First-principles data

CdSnSiO5 (C2/c), -2.4% uniaxial strain along [001], other dimensions held by GGA-PBEsol (remark: without LO-TO splitting) => highest zone-center phonon 939 cm⁻¹
TiTa$_{4}$Mo (C2/m), uniaxial strain ε = +0.75% along [100] by r²SCAN (remark: without LO-TO splitting) => highest zone-center phonon 242 cm⁻¹
chalcostibite CuSbS$_{2}$, pressurized to 4 GPa by GGA-PBEsol (remark: without LO-TO splitting) => highest zone-center phonon 372 cm⁻¹; vs lab value: CuSbS2 (chalcostibite, Pnma): highest zone-centre phonon 335 cm⁻¹ (film, Raman)
β-Zn2P2O7 (C2/m) by HSE (remark: doubtful: two programs disagree under PBEsol; without LO-TO splitting) => highest zone-center phonon 1138 cm⁻¹
MgSnBi2 (I-42d) by r²SCAN (remark: without LO-TO splitting) => highest zone-center phonon 234 cm⁻¹
Zn2GeSiN4 (I-42m) by GGA-PBEsol (remark: without LO-TO splitting) => highest zone-center phonon 778 cm⁻¹
Zr$_{2}$MoAu (P4/mmm) by r²SCAN (remark: without LO-TO splitting) => highest zone-center phonon 228 cm⁻¹
Cs2AuScH6 (Cm) by GGA-PBEsol (remark: without LO-TO splitting) => highest zone-center phonon 1894 cm⁻¹
Sc$_{2}$AuIn (P4/mmm) by SG4 (remark: without LO-TO splitting) => highest zone-center phonon 233 cm⁻¹
SrPb2SiCl2 (Immm) by r2SCAN+rVV10 (remark: without LO-TO splitting) => highest zone-center phonon 266 cm⁻¹
BaSeI (Immm), same cell size and shape as BaTeI by r²SCAN (remark: without LO-TO splitting) => highest zone-center phonon 280 cm⁻¹
Ag$_{2}$ZnPbTe$_{4}$ (I$\bar{4}$2m), pressurized to 2 GPa by MACE-MPA-0 (machine-learned potential) (remark: without LO-TO splitting) => highest zone-center phonon 185 cm⁻¹
Cd$_{4}$SnSe$_{5}$ (I4/mmm), same cell size and shape as Cd$_{4}$SnS$_{5}$ by PET-OMat-S (machine-learned potential) (remark: without LO-TO splitting) => highest zone-center phonon 196 cm⁻¹
Zr$_{3}$In (P6$_{3}$/mmc) by HSE (remark: without LO-TO splitting) => highest zone-center phonon 208 cm⁻¹
orthorhombic InS (Pnnm) by GGA-PBEsol (remark: without LO-TO splitting) => highest zone-center phonon 319 cm⁻¹; vs lab value: highest zone-centre phonon 317.6 cm⁻¹ (single crystal, 300 K, Raman scattering)
LaSeCl (Pmmn) by SevenNet-l3i5+D3(BJ) (machine-learned potential) (remark: doubtful: it relaxed to a cell whose proportions differ from the given one's by over 8%; without LO-TO splitting) => highest zone-center phonon 200 cm⁻¹